First-principles data

Formula  Symmetry  System  measured  Theory  Remark  Result
WCo3Si5  I-4m2  +1.6% biaxial strain in the (001) plane, other dimensions held  -  r2SCAN+rVV10  -  density of states within about 0.2 eV of the Fermi energy 0.267 states/eV per atom; ΔE vs. the undeformed cell 9.510 meV per atom; ⟨σ_∥⟩ (tension positive) 7.084 GPa
Sn4N  Cmce  -  -  GAM  -  density of states within about 0.2 eV of the Fermi energy 0.405 states/eV per atom
GaPd6Te  P4/mmm  -  -  optB88-vdW  -  density of states within about 0.2 eV of the Fermi energy 0.649 states/eV per atom
Ta3Ru  P4/mmm  +1.5% biaxial strain in the (001) plane  -  r2SCAN  -  density of states within about 0.2 eV of the Fermi energy 0.391 states/eV per atom; average band velocity magnitude at E_F 6.012 10⁵ m/s; ΔE vs. the undeformed cell 9.186 meV per atom; ⟨σ_∥⟩ (tension positive) 5.936 GPa
HfFe5B2  Immm  -  -  MS-B86bl  -  density of states within about 0.2 eV of the Fermi energy 0.472 states/eV per atom; spin polarisation of the electronic states near the Fermi level -13.78 %; largest atomic spin magnetic moment 2.142 μ_B
Hf2V3Co  R-3m  at 15 GPa  -  SCAN  -  density of states within about 0.2 eV of the Fermi energy 0.748 states/eV per atom
HfSnS2Te2  P-3m1  +1% biaxial strain in the (0001) plane  -  r2SCAN+D3(BJ)  -  density of states within about 0.2 eV of the Fermi energy 0.159 states/eV per atom; ⟨σ_∥⟩ (tension positive) 1.160 GPa
Mn8Ge  I4/mmm  -0.8% biaxial strain in the (001) plane  -  MS-PBEl  -  density of states within about 0.2 eV of the Fermi energy 1.045 states/eV per atom
Pt3S3TeSe2  Cm  -  -  r2SCAN-L  -  density of states within about 0.2 eV of the Fermi energy 0.149 states/eV per atom
Ti3SeTe5  P3m1  +4.5% shear strain between [1-100] and [11-20]  -  mBEEF  -  density of states within about 0.2 eV of the Fermi energy 0.404 states/eV per atom
TaNbMoS6  Cm  -  -  SCAN  doubtful  density of states within about 0.2 eV of the Fermi energy 0.240 states/eV per atom
NpRu2Si2  I4/mmm  -  ordered moment 1.5 μB (for Np)  rMS-RPBEl  -  density of states within about 0.2 eV of the Fermi energy 1.605 states/eV per atom; spin polarisation of the electronic states near the Fermi level 69.12 %; largest atomic spin magnetic moment 3.371 μ_B
Ni5CuAl4  P4/mmm  -  -  PBEsol  doubtful  density of states within about 0.2 eV of the Fermi energy 0.493 states/eV per atom
IrCo5  P-62m  -  -  WC  -  density of states within about 0.2 eV of the Fermi energy 1.178 states/eV per atom; spin polarisation of the electronic states near the Fermi level -15.02 %; largest atomic spin magnetic moment 1.727 μ_B
GeSiC2  Pmm2  -  -  r2SCAN  -  density of states within about 0.2 eV of the Fermi energy 0.263 states/eV per atom; average band velocity magnitude at E_F 7.669 10⁵ m/s
Co4PtCu  P-6  -  -  r2SCAN+SOC  -  density of states within about 0.2 eV of the Fermi energy 0.724 states/eV per atom; largest atomic spin magnetic moment 1.950 μ_B; magnitude of the largest atomic orbital magnetic moment 0.095 μ_B